Crystal	Space group	Case	experimental value	Method	Remark	Highest-frequency Γ mode without LO–TO splitting [cm^-1]
monoclinic Lu2InSn3O6	C2/m, no. 12	-2% biaxial strain in the (010) plane	-	r2SCAN	without LO-TO splitting	588
ScSnTe	P4/nmm	at 4 GPa	-	PET-OMat-S (machine-learned potential)	without LO-TO splitting	217
TaMoAuPt	Pmmm	-	-	PET-OMat-S (machine-learned potential)	without LO-TO splitting	186
tetragonal BaAl2S4	I422, no. 97	-	-	r2SCAN	without LO-TO splitting	517
trigonal BaSi2	P-3m1	+1.5% biaxial strain in the (10-10) plane	BaSi2 (orthorhombic, Pnma): highest zone-centre phonon = 486 cm⁻¹ (film, Raman microscopy)	SevenNet-0 (machine-learned potential)	without LO-TO splitting	277
tetragonal BaCu2O2	I4_1/amd, no. 141	+3% shear strain between [100] and [001]	-	HSE06	without LO-TO splitting	608
Zr3Ta2AlC2	P3m1	-	-	PBEsol	without LO-TO splitting	641
orthorhombic BaSrHgP2	Cmc2_1, no. 36	-	-	PBEsol	without LO-TO splitting	253
monoclinic Pd5Al	C2/m, no. 12	on the lattice of Pd5Sn	-	PBEsol	without LO-TO splitting	208
tetragonal Ti3WAu2	P4/mmm, no. 123	-	-	PBEsol	without LO-TO splitting	270
Ir2SbAsSe2	P21	-2.25% uniaxial strain along [001], other dimensions held	-	PBEsol	without LO-TO splitting	272
trigonal LaHgO6I	P312, no. 149	-	-	MACE-MPA-0 (machine-learned potential)	without LO-TO splitting	647